ordered Zr0.875Ti0.125N (P4/mmm, tetragonal), substitutional Hf impurity at the Zr site (site 2 of 3), 1 in 14
functional: DFT-PBEsol
density of states within about 0.4 eV of the Fermi level: 0.332 states/eV per atom

spinel GeCu2O4
functional: r2SCAN+rVV10
remark: not the ground state
largest spin moment on one atom: 0.698 μB
lab value: ordered moment 0.89 μB (for Cu, 2 K, neutron powder diffraction)

(11-20) CsRbZn2P2 surface (P-3m1, trigonal), 8.1 Å film
functional: PET-OMAD-S (machine-learned potential)
surface energy: 0.42 J/m2

BaMgPdAl (R3m)
functional: DFT (LDA)
density of states within about 0.2 eV of the Fermi level: 0.808 states/eV per atom
mean Fermi velocity: 4.249 10⁵ m/s

(100) Ca2NbN3 surface (C2/c, monoclinic), 9.2 Å film
functional: DFT-HSE06
calculated smallest direct gap: 2.561 eV

Cs2AgAuCl2Br4 (I4/mmm, tetragonal), substitutional I impurity at the Cl site, 1 in 8
functional: r2SCAN+D4
calculated widest gap near the Fermi level: 1.530 eV
calculated gap between filled and empty levels: 0.589 eV

(100) BaNi2Ga2 surface (I4/mmm, tetragonal), 10.4 Å film
functional: DFT-PBEsol
surface energy: 0.95 J/m2

Sn2As2Te5 (P-3m1, trigonal), substitutional P impurity at the As site, 25% P
functional: rVV10
calculated gap between filled and empty levels: 0.123 eV

MnV3Cr3Ru (Pmmm, orthorhombic)
functional: DFT-r2SCAN
highest zone-centre vibration of the computed cell: 336.1 cm⁻¹
Poisson's ratio (Hill average): 0.294
longitudinal speed of sound in a polycrystal: 7.330 km/s
transverse speed of sound in a polycrystal: 3.960 km/s
elastic Debye temperature: 572.8 K

(100) LuVO3 perovskite surface, 8.3 Å film
functional: DFT-PBEsol
surface energy: 1.55 J/m2

Mg2Sn2GeO8 (C2, monoclinic)
functional: DFT-HSE06
energy of mixing from Mg2Ge3O8 and Mg2Sn3O8 in the C2/m structure: 18.66 meV/atom

BaIr2Ga3 (Cmcm)
functional: WC
density of states within about 0.4 eV of the Fermi level: 0.432 states/eV per atom

Hf2Zr2Co2In5 (P2/m, monoclinic), neutral In-on-Hf antisite, 33-atom cell, from the pure elements
functional: rev-vdW-DF2
remark: doubtful: it includes the strain energy of another functional's geometry
formation energy: 1.42 eV

Sc4C2F3 (P-3m1), sheet, 2 layers
functional: DFT-r2SCAN
work function: 3.68 eV

As2SSe2 (R-3m, rhombohedral), neutral As-on-S antisite, 35-atom cell, from the pure elements
functional: OFR2
remark: doubtful: it includes the strain energy of another functional's geometry
formation energy: 1.03 eV

AuIn2 (P31m), Pt substituting for Au (site 1 of 2), 1 in 9
functional: HSE12s
density of states within about 0.4 eV of the Fermi level: 0.351 states/eV per atom

SrLaPd2As2 (P-3m1, trigonal), substitutional Ba impurity at the Sr site, 1 in 4
functional: SevenNet-l3i5 (machine-learned potential)
substitution energy: 0.09 eV

(100) AuSn surface (Pnma, orthorhombic), 17.3 Å film
functional: DFT-PBEsol
remark: doubtful
surface energy: 0.83 J/m2

Ni4Cu3 (I4/mmm), (100) surface, 4.9 Å film
functional: DFT-PBEsol
magnetic moment: 0.34 μB/atom

Ca9Ag18Cd2Ga16 (C2/m), far pair
functional: DFT-PBEsol
density of states within about 0.4 eV of the Fermi level: 0.475 states/eV per atom
interaction energy of the pair (negative for attraction): -0.030 eV

Hf2TiMoN2 (Amm2, orthorhombic), substitutional B impurity at the N site (next to 4 Hf, 1 Mo and 1 Ti), 1 in 8
functional: DFT-PBEsol
substitution energy: 2.69 eV

(11-20) PbS surface (P63/mmc, hexagonal), 8.1 Å film
functional: HSEsol
calculated band gap: 1.41 eV
lab value: bulk PbS (phase not stated): band gap 0.41 eV (bulk crystal)

Pt3In2 (P63/mmc, hexagonal), substitutional Pd impurity at the Pt site, 1 in 24
functional: DFT-HSE06
remark: doubtful
density of states within about 0.4 eV of the Fermi level: 0.156 states/eV per atom

Mg2Zn6S7Se (Pm, monoclinic), substitutional P impurity at the S site (site 1 of 7), 1 in 14
functional: PET-OMat-S (machine-learned potential)
substitution energy: 2.16 eV

Cu3AsS4 (Pmn21), Te substituting for S (site 2 of 3), 1 in 16
functional: PET-OMAD-S (machine-learned potential)
substitution energy: 0.86 eV

Y5ScP2As3Sb (Cm, monoclinic)
functional: DFT-r2SCAN
volume: 24.3 Å³/atom

V2PtSi2 (P4/mbm)
functional: vdW-DF3-opt2
density of states within about 0.2 eV of the Fermi level: 0.829 states/eV per atom

Ag, substitutional In, 1 in 27
functional: DFT-PBEsol
substitution energy: -0.19 eV

Sr2Sb2Te, film with its surfaces parallel to the (101) planes, about 12 Å thick (on the ordered crystal's own axes)
functional: DFT-r2SCAN
electron affinity: 2.35 eV

TiNbSi2As2 (P4mm, tetragonal), substitutional vanadium impurity at the Ti site, 1 in 4
functional: DFT-PBEsol
substitution energy: 0.72 eV

(10-10) RhZn2Al6 surface (P-62m, hexagonal), 18.4 Å film
functional: DFT-HSE06
remark: doubtful: it includes the strain energy of another functional's geometry
surface energy: 0.87 J/m2

Co4Pd3 (Immm)
functional: DFT-PBEsol
density of states within about 0.2 eV of the Fermi level: 0.965 states/eV per atom
spin polarisation near the Fermi level: -64.34 %
shear modulus (Hill average): 81.67 GPa
Young's modulus (Hill average): 217.6 GPa
largest spin moment on one atom: 1.879 μB
Poisson's ratio (Hill average): 0.332